First-principles data

formula, symmetry, measured, method, magnetic moment per atom [μB/atom]
SrCa2AsN, #62, -, DFT (r2SCAN), 0.00
BiCu2TeBr3, #156, -, HSEsol, 0.00
K2Mn5O10, #12, -, r²SCAN+U, 1.00
LiCrS, #216, -, DFT (r2SCAN), 0.00
CeRuSn, C2/m, "saturation moment per atom 0.2367 μB (monoclinic CeCoAl-type 3c superstructure, single crystal, along c, 1.8 K, vibrating sample magnetometry)", DFT (r2SCAN), 0.00
La2CrO2Cl4, #2, -, r²SCAN+U, 0.00
Th3Os3Ir4B2, R3m, -, DFT (r2SCAN), 0.13
Al3SbSe4, #12, -, r²SCAN+rVV10, 0.00
GdXeBr3, #214, -, r²SCAN+rVV10, 0.00
Fe2MnSn, #63, "Fe2MnSn (P63/mmc): saturation moment per atom 1.468 μB (polycrystal, 10 K)", DFT (PBE), 1.76
rutile niobium(IV) oxide, -, -, DFT (PBE), 0.00
Li6MgMoO6F2, #71, -, DFT (r2SCAN), 0.00
La3OsI3, #11, -, DFT (PBE), 0.00
B19 VPt, #51, -, DFT (r2SCAN), 0.00
Ba2NiRhO6, #186, -, r²SCAN+U, 0.00
K2InH2(BH4), #11, -, r²SCANh, 0.00